Simulation summary

At the r2SCAN level, niobium ruthenium carbide (NbRu3C) (space group Pm-3m) shows a mass per unit volume of 10.36 g cm⁻³, an energy above the convex hull of competing phases of 206 meV atom⁻¹, an energy of cohesion of 6.64 eV per atom and a D(EF) of 0.70 per eV per atom. According to r2SCAN, MgAg2Zn intermetallic (space group P4/mmm) has a heat of formation of -0.13 eV per atom. At the r²SCAN+D4 level, CdSbBr2 (space group P-3m1) shows a mass per unit volume of 5.21 g cm⁻³ and an energy above the convex hull of competing phases of 22 meV atom⁻¹. According to r2SCAN, nickel silicide (NiSi) (space group Pmmn) has a mass per unit volume of 6.37 g cm⁻³, an energy above the convex hull of competing phases of 61 meV atom⁻¹, an energy of cohesion of 5.07 eV per atom and a D(EF) of 0.25 per eV per atom. When NiSi (orthorhombic, Pnma) is measured, the density is 5.92 g/cm³ (theoretical density). At the r2SCAN level, KSrBi intermetallic (space group P6_3/mmc) shows a total magnetic moment per atom of 0.00 Bohr magnetons per atom. At the r²SCAN+rVV10 level, Ag2BiInTe4 (space group I-42m) shows a static εr of 18.2. According to PBEsol, sodium zinc germanide (NaZnGe) (space group P4/nmm) has a heat of formation of -0.09 eV per atom. At the r2SCAN level, TiNbP4 (space group Cm) shows a mean atomic volume of 15.8 Å³/atom. At the r²SCAN+rVV10 level, Hg2Zn2(SO4)3 (space group Cc) shows a heat of formation of -1.37 eV per atom. According to r²SCAN+rVV10, AgI (space group P63/mmc) has a mean atomic volume of 28.2 Å³/atom. When AgI (P6mm) is measured, the volume is 34.45 Å³/atom (diffraction). At the r2SCAN level, calcium gallium silicide (Ca3Ga2Si4) (space group P-62m) shows a solar absorption efficiency of a flat surface of 48 %, a plasmonic figure of merit −ε′/ε″ at 633 nm of 0.00, a power reflection coefficient at 633 nm of 30 %, a visible light transmission (VLT) at 10 nm film thickness of 58 %, a polarization contrast in reflectance at 633 nm of 23 points and a second-highest principal plasma energy divided by the highest of 1. According to r²SCAN+rVV10, Na2HgPb intermetallic (space group Fm-3m) has a calculated band-gap energy of 0.00 eV.